DFT results

Cs2Mg2SbBi (space group P4mm) by vdW-DF -> computed minimum direct energy gap 0.797 eV
In3Al2AsSb4 (space group R3m), -0.5% biaxial strain in the (0001) plane by HSE06 -> computed minimum direct energy gap 0.325 eV
LiLa2CuO2S2 (space group P-4m2), +0.8% biaxial strain in the (100) plane by evGW0@r2SCAN -> computed minimum direct energy gap 3.573 eV
MgCd2SeTe2 (space group Cm) by DD-r2SCANH -> computed minimum direct energy gap 2.235 eV
La3LuO6 (space group P3m1), at 5 GPa by HSE06 -> computed minimum direct energy gap 5.484 eV
PbWO5 (space group Cm) by HLE17 -> computed minimum direct energy gap 1.323 eV
Bi2SiO5 (space group Cmc2_1) by revTPSS -> computed minimum direct energy gap 2.868 eV
BeC2 (space group P42/mnm) by rev-vdW-DF2 -> computed minimum direct energy gap 1.901 eV
Te2P2Se (space group R-3m) by MGGAC -> computed minimum direct energy gap 0.769 eV
ferroelectric NaNO2, at 5 GPa by AM05 -> computed minimum direct energy gap 2.364 eV [experiment: NaNO2 (Imm2) at ambient pressure: optical gap = 3.14 eV (single crystal, 298 K, approximate, optical absorption edge)]
Ga3Al2P5 (space group I-4m2) by HSE06 -> computed minimum direct energy gap 2.399 eV
Hg3Te2Cl2 (space group I2_13) by HISS+SOC -> computed minimum direct energy gap 3.128 eV [experiment: smallest direct gap = 2.82 eV (295 K, absorption edge)]